Simulation summary

DFT-LDA gives tetragonal TiH2 a density of states within about 0.2 eV of the Fermi energy of 0.402 states/eV per atom, a mean carrier speed at the Fermi energy of 2.380 10⁵ m/s, an intraband plasma frequency ω_p (isotropic average) of 3.208 eV, an intraband plasma energy for polarisation parallel to the basal plane of 3.144 eV, a ħω_p,c of 3.333 eV and a (ρλ)_avg over directions of 14.08 10⁻¹⁶ Ω m².
DFT (PBE) predicts that cubic BAs (F-43m) (-0.8% (111) biaxial strain) has a hole effective mass m_h* harmonically averaged over directions of 0.234 m_0.
SCAN gives rhombohedral perovskite LaAlO3 a theoretical direct band gap of 4.465 eV. Experiment gives it a band gap of 5.6 eV (single crystal, optical measurement).
PET-OMat-S (machine-learned potential) predicts that AlB2-type TiB2 (P6/mmm) (+2% biaxial strain in the (0001) plane, other dimensions held) has a lowest optical phonon frequency at Γ (imaginary shown as negative) of 476.3 cm-1.
GW (G0W0@PBE) gives 2H-SiC (P63mc) (-0.5% (10-10) biaxial strain) a theoretical direct band gap of 4.974 eV. Measurements on unstrained SiC (3C, F-43m) find a smallest direct gap of 6.0 eV (298 K).
PET-MAD-S 1.6 (machine-learned potential) predicts that LiGa2 (Fm-3m) has a lowest optical phonon frequency at Γ (imaginary shown as negative) of 103.8 cm-1.
DFT (PBEsol) predicts that hexagonal InGaO3 (uniaxial strain ε = -0.8% along [0001]) has a lowest optical phonon frequency at Γ (imaginary shown as negative) of 82.82 cm-1, an orientation-averaged phonon thermal conductivity at 300 K of 21.73 W/mK, a lattice thermal conductivity perpendicular to the c axis at 300 K of 22.09 W/mK, a lattice thermal conductivity κ_L along c at 300 K of 21.02 W/mK and a lattice thermal conductivity (κ_xx + κ_yy + κ_zz)/3 at 300 K with one isotope per element of 21.82 W/mK.
r2SCAN+rVV10 predicts that LiCdAs (F-43m) (at the lattice parameters of LiZnAs) has a hole effective mass m_h* harmonically averaged over directions of 0.158 m_0.